Computed values

[PBEsol] PdAl₃Bi₃ in No. 107 (remark: doubtful): density of states within about 0.2 eV of the Fermi energy = 0.551 states/eV per atom
[LDA] Ti₅Co in No. 65: density of states within about 0.2 eV of the Fermi energy = 1.338 states/eV per atom
[HSE06] B2 CoGa, +3.6% [001] uniaxial strain: density of states within about 0.2 eV of the Fermi energy = 0.355 states/eV per atom, avg. Fermi velocity v_F = 3.228 10⁵ m/s
[HSE06] W2CoPt2Ni in P4mm, on the lattice of Fe2CoPt2Ni: density of states within about 0.2 eV of the Fermi energy = 0.421 states/eV per atom, spin polarization ratio near the Fermi energy = 18.13 %, maximum local spin moment = 2.013 μ_B
[TPSS] TiNbZn4 in F-43m, -4.5% biaxial strain in the (001) plane: density of states within about 0.2 eV of the Fermi energy = 0.970 states/eV per atom
[HSE12s] L10 NiFe in P4/mmm, +4.5% shear strain between [001] and [110]: density of states within about 0.2 eV of the Fermi energy = 0.399 states/eV per atom, spin polarization ratio near the Fermi energy = -49.22 %, maximum local spin moment = 3.413 μ_B [experiment: unstrained Fe0.5Ni0.5 (alloy, Fm-3m): ordered moment = 2.54 μB (single crystal, for Fe, 300 K, disordered, neutron scattering)]
[HSE06] TiCu2Al in Fm-3m, -1.2% biaxial strain in the (111) plane: density of states within about 0.2 eV of the Fermi energy = 0.311 states/eV per atom, avg. Fermi velocity v_F = 6.936 10⁵ m/s
[PBEsol] HfNb₂WC₃ in No. 160, under 1.5 GPa pressure: density of states within about 0.2 eV of the Fermi energy = 0.404 states/eV per atom
[HSEsol] La₂Pt₅Si₂ in No. 123 (remark: doubtful): density of states within about 0.2 eV of the Fermi energy = 0.310 states/eV per atom
[HSE06] Sc₂PtCu₂ in No. 139, -0.8% [110] uniaxial strain: density of states within about 0.2 eV of the Fermi energy = 0.344 states/eV per atom
[PBEsol] Sr₂NiCu in No. 194: density of states within about 0.2 eV of the Fermi energy = 0.753 states/eV per atom, G_VRH = 11.03 GPa, VRH Young's modulus = 29.04 GPa, elastic modulus C11 = 63.44 GPa, elastic modulus C12 = 26.05 GPa, elastic modulus C13 = 10.93 GPa
[LDA] Ti2Cu4Ni2B in I4/mmm, on the lattice of Ti2Rh4Ni2B: density of states within about 0.2 eV of the Fermi energy = 1.392 states/eV per atom, spin polarization ratio near the Fermi energy = 7.74 %, maximum local spin moment = 0.340 μ_B
[PBEsol] Fe₅Al₄Ge in No. 123: density of states within about 0.2 eV of the Fermi energy = 0.989 states/eV per atom, spin polarization ratio near the Fermi energy = -57.92 %, G_VRH = 112.8 GPa, VRH Young's modulus = 283.9 GPa, elastic modulus C11 = 302.9 GPa, elastic modulus C12 = 146.8 GPa
[HSE12s] YGe₃ in No. 63: density of states within about 0.2 eV of the Fermi energy = 0.301 states/eV per atom
[MS2] Nb3TaC3 in R3m: density of states within about 0.2 eV of the Fermi energy = 0.381 states/eV per atom
[PBEsol] Si₇C in No. 6, ε_biax = +2% in the (100) plane: density of states within about 0.2 eV of the Fermi energy = 0.091 states/eV per atom, total energy per atom referenced to zero strain = 10.14 meV/atom, ⟨σ_∥⟩ (tension positive) = 4.589 GPa
[LDA] YTe in No. 187: density of states within about 0.2 eV of the Fermi energy = 1.321 states/eV per atom, avg. Fermi velocity v_F = 2.698 10⁵ m/s
[PBEsol] Pd₅Ni₄ in No. 71, +1% [100] uniaxial strain: density of states within about 0.2 eV of the Fermi energy = 1.604 states/eV per atom, spin polarization ratio near the Fermi energy = -74.48 %, maximum local spin moment = 0.801 μ_B, total energy per atom referenced to zero strain = 0.688 meV/atom, uniaxial stress σ (positive in tension) = 1.758 GPa
[r2SCAN] ZrPdAuPb in F-43m: density of states within about 0.2 eV of the Fermi energy = 0.386 states/eV per atom, avg. Fermi velocity v_F = 7.258 10⁵ m/s
[TASK] B19 TiAu, -1.5% [010] uniaxial strain: density of states within about 0.2 eV of the Fermi energy = 0.672 states/eV per atom, avg. Fermi velocity v_F = 4.390 10⁵ m/s, spin polarization ratio near the Fermi energy = 2.70 %, maximum local spin moment = 1.177 μ_B [experiment: TiAu (Pmma): ordered moment = 0.15 μB (for Ti, at 2 K, by neutron diffraction, on a polycrystal)]
[r2SCAN] TaNbCN in C2/m: density of states within about 0.2 eV of the Fermi energy = 0.285 states/eV per atom
[HSE06] Co4InSn2Sb in I4/mmm, on the lattice of Ag4InSn2Sb: density of states within about 0.2 eV of the Fermi energy = 0.521 states/eV per atom, spin polarization ratio near the Fermi energy = -12.13 %, maximum local spin moment = 2.080 μ_B
[TASK] NiPtPdCu in No. 216: density of states within about 0.2 eV of the Fermi energy = 0.859 states/eV per atom, avg. Fermi velocity v_F = 2.721 10⁵ m/s, spin polarization ratio near the Fermi energy = -76.49 %, maximum local spin moment = 1.036 μ_B
[PBEsol] MnPd2Co3 in C2/m (remark: doubtful: two programs disagree under PBEsol): density of states within about 0.2 eV of the Fermi energy = 1.318 states/eV per atom
[MS0] Au₆InSb in No. 25, +3% [100] uniaxial strain (remark: doubtful: the k-mesh, or the interpolation on it, may be too coarse): density of states within about 0.2 eV of the Fermi energy = 0.283 states/eV per atom
[r2SCAN] VS in Pnma, +0.8% uniaxial strain along [100]: density of states within about 0.2 eV of the Fermi energy = 0.884 states/eV per atom
[rev-vdW-DF2] bcc Ta: density of states within about 0.2 eV of the Fermi energy = 1.361 states/eV per atom, avg. Fermi velocity v_F = 5.934 10⁵ m/s
[PBEsol] Ir₈Ni in No. 139, under 10 GPa pressure: density of states within about 0.2 eV of the Fermi energy = 1.045 states/eV per atom
[r2SCAN] Ti₄N₃ in No. 139, under 7.5 GPa pressure: density of states within about 0.2 eV of the Fermi energy = 0.515 states/eV per atom
[r2SCAN] Sc₄SSe₅ in No. 12, +0.8% [100] uniaxial strain: density of states within about 0.2 eV of the Fermi energy = 0.059 states/eV per atom, total energy per atom referenced to zero strain = 0.426 meV/atom, uniaxial stress σ (positive in tension) = 0.769 GPa
[LAK] Sc₃Cd₂In in No. 123, ε_biax = +2.4% in the (100) plane: density of states within about 0.2 eV of the Fermi energy = 0.807 states/eV per atom
[vdW-DF2] Zr6FeAl2 in P-62m: density of states within about 0.2 eV of the Fermi energy = 1.112 states/eV per atom